Computed values

## Zn2CdHgS3Se (Pm), +2.4% biaxial strain in the (001) plane
HSE06 results
unit-cell edge length a: 6.807 Å
b-axis lattice constant: 4.108 Å
cell parameter along the c axis: 6.888 Å
crystal density: 5.335 g/cm^3
average nearest-neighbour interatomic distance: 2.442 Å
smallest first-neighbour distance of cadmium: 2.572 Å

## tetragonal ZnMoO4 (I41/a)
r2SCAN+rVV10 results
unit-cell edge length a: 4.794 Å
crystal density: 5.704 g/cm^3
average nearest-neighbour interatomic distance: 1.829 Å
expt.: ZnMoO4 (P-1): density = 4.34 g/cm³

## antifluorite Ca2Ge
r2SCAN results
unit-cell edge length a: 7.180 Å
crystal density: 2.742 g/cm^3
average nearest-neighbour interatomic distance: 3.109 Å
smallest first-neighbour distance of germanium: 3.109 Å
maximum first-shell bond length around germanium: 3.109 Å

## rhombohedral SnGe4Se4Te (R3m), +1.5% biaxial strain in the (0001) plane
r2SCAN results
unit-cell edge length a: 4.089 Å
cell parameter along the c axis: 53.13 Å
crystal density: 5.521 g/cm^3
average nearest-neighbour interatomic distance: 2.728 Å
smallest first-neighbour distance of selenium: 2.679 Å
maximum first-shell bond length around selenium: 3.161 Å

## Y2In (P63/mmc)
r2SCAN results
unit-cell edge length a: 5.392 Å
cell parameter along the c axis: 6.776 Å
crystal density: 5.697 g/cm^3
average nearest-neighbour interatomic distance: 3.205 Å
smallest first-neighbour distance of yttrium: 3.113 Å
maximum first-shell bond length around yttrium: 3.544 Å
expt.: a = 5.37, c = 6.79 Å (diffraction)

## La4Al4SeS (C2/m)
r2SCAN results
unit-cell edge length a: 16.14 Å
b-axis lattice constant: 4.372 Å
cell parameter along the c axis: 7.568 Å
crystal density: 4.875 g/cm^3
average nearest-neighbour interatomic distance: 2.843 Å
conventional unit cell angle β: 98.97 deg

## cubic TiRhAs (F-43m), +2% uniaxial strain along [111]
HSE06 results
unit-cell edge length a: 5.840 Å
crystal density: 7.529 g/cm^3
average nearest-neighbour interatomic distance: 2.520 Å
smallest first-neighbour distance of titanium: 2.518 Å
maximum first-shell bond length around titanium: 2.562 Å
mean transverse normal strain: -0.577 %

## orthorhombic PbSn2S2Se (Cmc21)
HSE06 results
unit-cell edge length a: 17.95 Å
b-axis lattice constant: 6.174 Å
cell parameter along the c axis: 6.076 Å
crystal density: 5.797 g/cm^3
average nearest-neighbour interatomic distance: 2.725 Å

## orthorhombic BaAgZn2Ga (Imm2), at 1 GPa
r2SCAN results
unit-cell edge length a: 4.659 Å
b-axis lattice constant: 4.727 Å
cell parameter along the c axis: 10.08 Å
crystal density: 6.669 g/cm^3
average nearest-neighbour interatomic distance: 2.766 Å
smallest first-neighbour distance of silver: 2.643 Å

## WMo2 (P-1)
r2SCAN results
unit-cell edge length a: 2.740 Å
b-axis lattice constant: 5.233 Å
cell parameter along the c axis: 6.870 Å
crystal density: 13.22 g/cm^3
average nearest-neighbour interatomic distance: 2.729 Å

## monoclinic V4Ni (C2/m), -3% biaxial strain in the (001) plane
r2SCAN results
unit-cell edge length a: 11.63 Å
b-axis lattice constant: 4.153 Å
cell parameter along the c axis: 2.581 Å
crystal density: 7.034 g/cm^3
average nearest-neighbour interatomic distance: 2.416 Å
smallest first-neighbour distance of nickel: 2.488 Å

## hexagonal TiPtGe (P-6m2)
r2SCAN results
unit-cell edge length a: 4.306 Å
cell parameter along the c axis: 2.868 Å
crystal density: 11.38 g/cm^3
average nearest-neighbour interatomic distance: 2.613 Å
avg. distance from Pt to its 3 NNs: 2.486 Å

## tetragonal Hf3ZrCN3 (P4/mmm)
r2SCAN results
unit-cell edge length a: 3.234 Å
cell parameter along the c axis: 9.148 Å
crystal density: 11.81 g/cm^3
average nearest-neighbour interatomic distance: 2.248 Å

## hexagonal TiSTe (P-6m2), at 1.5 GPa
r2SCAN+D3(BJ) results
unit-cell edge length a: 3.463 Å
cell parameter along the c axis: 12.71 Å
crystal density: 5.222 g/cm^3
average nearest-neighbour interatomic distance: 2.603 Å
smallest first-neighbour distance of sulfur: 2.473 Å
maximum first-shell bond length around sulfur: 2.473 Å

## rhombohedral Ga3Al2As2Sb3 (R3m)
HSE06 results
unit-cell edge length a: 4.213 Å
cell parameter along the c axis: 51.63 Å
crystal density: 4.885 g/cm^3
average nearest-neighbour interatomic distance: 2.548 Å

## HfZr3Se6Te2 (P3m1), -0.75% biaxial strain in the (0001) plane
r2SCAN+D3(BJ) results
unit-cell edge length a: 3.795 Å
cell parameter along the c axis: 25.47 Å
crystal density: 6.175 g/cm^3
average nearest-neighbour interatomic distance: 2.712 Å
smallest first-neighbour distance of tellurium: 2.873 Å
maximum first-shell bond length around tellurium: 2.899 Å